Calculated properties

| Compound | Symmetry | System | measured | Functional | Calculated band gap [eV] |
|---|---|---|---|---|---|
| Sr2CdAu | Amm2 | on the lattice of Sr2MgAu | - | HSEsol | 0.0 |
| NiAs-type MgSe | No. 194 | - | MgSe (zincblende, F-43m): band gap = 4.0 eV | r²SCAN0 | 4.5 |
| Ba2AgAu4Sb3 | P-4m2 | - | - | HSE06 | 0.0 |
| CsIO₃ | No. 31 | - | CsIO3 (R3m): band gap = 4.2 eV (powder) | HSE06 | 3.8 |
| Cu₂CdSiSe₄ | No. 121 | - | - | r²SCAN+D3(BJ)-ATM | 0.8 |
| ZrPtCoZn | I-4m2 | - | - | MS-B86bl | 0.0 |
| SrCaAuSb | No. 216 | - | - | HSE06 | 0.7 |
| La₂RuAgC | No. 123 | - | - | LDA | 0.0 |
| MnPd₂Pb | No. 225 | - | - | optB86b-vdW | 0.0 |
| Ag₂SbGaO₄ | No. 164 | - | - | PBEsol | 0.1 |
| TlAsF₆ | No. 166 | - | - | GW (G₀W₀@PBEsol) | 8.7 |
| SrNi₄O₈ | No. 166 | - | - | rMS-RPBEl | 0.0 |
| LaAlGe | P-6m2 | - | LaAlGe (body-centred tetragonal, LaPtSi type, I41md): band gap = 0 eV (metallic, no gap) | HSE06 | 0.0 |
| TaVPt₂Al₂ | No. 115 | - | - | PBEsol+DMFT | 0.0 |
| MnCo₇ | No. 123 | - | - | PBEsol | 0.0 |
| InN | F-43m | +2.4% uniaxial strain along [111], other dimensions held | unstrained InN (zincblende, F-43m): band gap = 0.61 eV (direct) | PBEsol0 | 0.9 |
| CsGaCdBr₆ | No. 149 | lattice fixed to that of CsScCdBr₆ | - | r2SCAN | 3.0 |
| PbClBr | No. 156 | - | - | r²SCANh | 3.5 |
| CsKAuSb | No. 11 | 2 GPa | - | r2SCAN | 1.0 |
| Nb₂TiSiC₄ | No. 156 | +0.8% axial strain in the [11-20] direction | - | MS1 | 0.0 |
| K3RbSr4Bi4 | I4mm | - | - | HSE06 | 1.2 |
| NaLaSn₂O₆ | No. 146 | lattice fixed to that of NaLaTi₂O₆ | - | HSE06 | 5.2 |
| W₃VC₂Si₂ | No. 156 | lattice fixed to that of W₃TiC₂Si₂ | - | HSE12s+SOC | 0.0 |
| Ba₂ScTiO₆ | No. 225 | lattice fixed to that of Ba₂ScSnO₆ | - | HSE06 | 0.0 |